DFT results

formula  symmetry  case  method  remark  result  measured
Sr3NiPd8  R3m  -  DFT (PBEsol)  -  calculated band-gap energy 0.0 eV  -
strontium zinc nickel oxide (SrZnNiO₃)  Pmmn, no. 59  -  r2SCAN+U  -  mass per unit volume 6.04 g/cc; signed distance to the hull of all other phases (positive above) 68 meV/atom  -
tantalum molybdenum nitride (Ta₂MoN)  Pmn2₁, no. 31  -  r2SCAN meta-GGA  -  cell volume per atom 14 Å³/atom  -
Fe4Sc2O9  R-3c  -  r2SCAN+U  -  cell volume per atom 11 Å³/atom  -
chromium arsenide (CrAs)  P6₃/mmc, no. 194  (10-12) face  r2SCAN meta-GGA  -  WF 4.6 eV  -
In₂Ge₃Sb₂  Pmn2₁, no. 31  -  r2SCAN+rVV10  -  net spin moment 0.0 μB/atom  -
barium technetium oxide (BaTcO₃)  Pm-3m, no. 221  -  r2SCAN meta-GGA  -  cell volume per atom 13 Å³/atom  -
intermetallic HfTaW₂  R3m, no. 160  -  a learned potential, Reuss's bound at 300 K, on a structure that the potential relaxed and DFT didn't  -  Reuss-averaged bulk modulus B_R at 300 K (ML potential) 216.6 GPa  -
FeP₃N₆  P4₃2₁2, no. 96  -  r2SCAN+rVV10  -  cell volume per atom 12 Å³/atom  -
intermetallic CsRb₂In₆  Imma, no. 74  -  r2SCAN meta-GGA  -  mass per unit volume 5.25 g/cc; signed distance to the hull of all other phases (positive above) 55 meV/atom; atomization energy per atom 2.06 eV/atom; electronic density of states at the Fermi level N(E_F) 0.76 per eV per atom  -
intermetallic MnFeGa₂  I-4m2, no. 119  -  r2SCAN meta-GGA  -  net spin moment 1.4 μB/atom  -
scandium gallium aluminum oxide (ScGa₂AlO₆)  R3, no. 146  (01-15) face  r2SCAN meta-GGA  -  E_surf 1.6 J/m²  -
intermetallic Hf₄Mo₃Mn₅  P-6m2, no. 187  -  DFT (PBEsol)  -  mass per unit volume 11.68 g/cc; electronic density of states at the Fermi level N(E_F) 1.00 per eV per atom  -
BaSO4  Pnma  -  r2SCAN meta-GGA  -  net spin moment 0.0 μB/atom  -
intermetallic ScZr₂NbFe₈  P3m1, no. 156  -  r2SCAN+DMFT at 600 K with a fixed double counting  -  magnetic-ion PDOS normalized to the total DOS at the poorer DMFT gap edge (0 when the gap is absent or determined by a wide band) 0.00 %  -
BiV3O6  Pna21  -  r2SCAN+U+rVV10  -  mass per unit volume 6.57 g/cc; signed distance to the hull of all other phases (positive above) 137 meV/atom  -
indium ruthenium molybdenum selenide (In₂RuMoSe₆)  P1, no. 1  -  r2SCAN+rVV10  -  formation energy -0.6 eV/atom  -
intermetallic AuIn₂Bi  P-3m1, no. 164  -  r2SCAN+rVV10  -  formation energy -0.2 eV/atom  -
Fe8Co2Al9Si  P4/m  -  r2SCAN meta-GGA  -  shear modulus μ 94 GPa; E 232 GPa  -
HfNbMn4  R3m  -  r2SCAN meta-GGA  -  cell volume per atom 15 Å³/atom  -
sodium iron antimonide (NaFe₄Sb₁₂)  P4/mmm, no. 123  -  r2SCAN meta-GGA  -  mass per unit volume 6.13 g/cc; signed distance to the hull of all other phases (positive above) 198 meV/atom; atomization energy per atom 2.81 eV/atom; electronic density of states at the Fermi level N(E_F) 0.46 per eV per atom  -
yttrium molybdenum nitride (Y₂MoN₄)  P2₁/c, no. 14  -  r2SCAN meta-GGA  -  formation energy -1.4 eV/atom  -
zirconium manganese silicide (Zr₂Mn₃Si)  P6₃/mmc, no. 194  j: 0.9, double counting: fixed, bands: r2scan, kelvin: 600  r2SCAN+DMFT at 600 K with J = 0.9 eV and a fixed double counting  -  magnetic-ion PDOS normalized to the total DOS at the poorer DMFT gap edge (0 when the gap is absent or determined by a wide band) 0.00 %  -
CaSnN2  R-3m  -  r2SCAN+rVV10  -  calculated min. direct gap 2.20 eV  band gap 2.3 eV (UV-vis diffuse reflectance)
strontium ruthenium oxide (SrRu₂O₄)  I4₁, no. 80  -  r2SCAN meta-GGA  -  cell volume per atom 13 Å³/atom  -
intermetallic Mn₂CuAl  P4/mmm, no. 123  -  r2SCAN meta-GGA  -  formation energy -0.1 eV/atom  -
manganese molybdenum oxide (Mn₃MoO₆)  R3, no. 146  (0001) face  r2SCAN+U  -  E_surf 0.9 J/m²  -
manganese tantalum niobium sulfide (MnTaNb₂S₆)  P6₃22, no. 182  -  r2SCAN+rVV10  -  formation energy -1.3 eV/atom  -
intermetallic Ni₄Pd  I4/m, no. 87  -  r2SCAN+rVV10  -  formation energy 0.0 eV/atom  -
nickel phosphide (NiP)  Pbca, no. 61  (001) face  PET-MAD, on structures that it relaxed and DFT didn't  on (001), next to P  MLIP energy of adjacent coadsorbed H₂ fragments (MLIP-relaxed structures) -0.44 eV  -
trirutile MgSb₂O₆  -  -  AFQMC on cohesion (against r2SCAN)  -  change in cohesive energy on going from DFT to auxiliary-field QMC -0.05 eV/atom  -
magnesium manganese nitride (Mg₃Mn₂N₄)  Cm, no. 8  -  r2SCAN meta-GGA  -  calculated band-gap energy 0.0 eV  -